Cl$_6$In$_2$NaY in #146
functional: DFT (r2SCAN)
remark: doubtful
hole conductivity effective mass (directional harmonic mean): 2.076 m0

Ca$_2$MnO$_6$Zr in #225
functional: vdW-DF
remark: not the ground state
electron band mass: 0.68 m0

AlFeMn in #42
functional: DFT (PBEsol)
mean atomic volume: 11.1 Å3/atom

CsHNi in #63
functional: hybrid DFT (HSE06)
K$_0$: 18 GPa

BeCdZnTe2Se in C2
functional: hybrid DFT (HSE06)
calculated min. direct gap: 2.135 eV

ordered Ge$_{0.5}$Si$_2$Sn$_{0.5}$C$_2$ in #82
functional: hybrid DFT (HSE06)
mean atomic volume: 13.0 Å3/atom

CuLaPdZn in #160
functional: PET-OMat-S (machine-learned potential)
K$_0$: 71 GPa

KYS2 in P-3m1, on the lattice of KBiS2
functional: DFT (PBEsol)
calculated band gap: 2.41 eV
lab value: KYS2 (R-3m): band gap 4.01 eV (doped, band edge in photoluminescence excitation)